Computed values

Pd5PtCu6 in Cmmm, No. 65 by r2SCAN -> theoretical band gap E_g 0.0 eV
CaBiGaO4 in Cmcm, No. 63 by HSE06 -> theoretical band gap E_g 2.8 eV
Pa5Zr in C2/m, No. 12 by r2SCAN -> theoretical band gap E_g 0.0 eV
AgVF6 in R-3, No. 148 by r2SCAN -> theoretical band gap E_g 1.2 eV
BaCaB2O5 in P21/c, No. 14 by HSE06 -> theoretical band gap E_g 6.3 eV
tetragonal Ba2YTaO6 by GW (G₀W₀@r2SCAN) -> theoretical band gap E_g 5.6 eV [experiment: Ba2YTaO6 (Fm-3m): band gap = 4.6 eV (powder, diffuse reflectance)]
Ti2PdSi2 in C2/m, No. 12 by r2SCAN -> theoretical band gap E_g 0.0 eV
Sr2CeYCu2RuO10 in I4mm by r2SCAN -> theoretical band gap E_g 0.0 eV
C24H27NO6 in P1 by HSE06 -> theoretical band gap E_g 3.6 eV
MgB2C2 in Cmce, No. 64 by GW (G₀W₀@r2SCAN) -> theoretical band gap E_g 2.0 eV
jacobsite (MnFe2O4) by GW (G₀W₀@HSE06) -> theoretical band gap E_g 2.4 eV [experiment: MnFe2O4 (Fd-3m): band gap = 1.5 eV (nanostructure, 6 nm, diffuse reflectance)]
C2H12F6N2Si in Pnnm, No. 58 by r2SCAN+rVV10 -> theoretical band gap E_g 7.8 eV